Calculated properties

Formula, Space group, System, Method, Remark, Highest zone-center phonon [cm⁻¹], lab value
TiMoN, #129, -, r2SCAN, without LO-TO splitting, 619, -
Mg4S2SeTe, C2/m, -, PET-OMat-S (machine-learned potential), without LO-TO splitting, 324, -
MnFe5, #216, P = 5 GPa, CHGNet 0.3.0 (machine-learned potential), without LO-TO splitting, 475, -
NaAgHgGeSSe3, P1, -1% biaxial strain in the (010) plane, PET-OMat-S (machine-learned potential), without LO-TO splitting, 342, -
Li2MgZnBi2, #115, -, LDA, without LO-TO splitting, 334, -
cubic BaSi2, -, (111) plane strained biaxially by +1%, SG4, without LO-TO splitting, 373, "BaSi2 (orthorhombic, Pnma): highest zone-centre phonon = 486 cm⁻¹ (film, Raman microscopy)"
Zr2Ti2PbAs, #107, constrained to the Zr2Ti2PbSb lattice, PBEsol, without LO-TO splitting, 279, -
CaPt3ZnAl, #10, -, HSE06, without LO-TO splitting, 336, -
RbHS, #11, constrained to the CsHS lattice, PBEsol, without LO-TO splitting, 2567, -
CsScS2O8, #164, -, LDA, without LO-TO splitting, 1291, -
RbCaIrH6, #216, -, N12, without LO-TO splitting, 2037, -
MgAgF4, #140, -, PBEsol, without LO-TO splitting, 462, -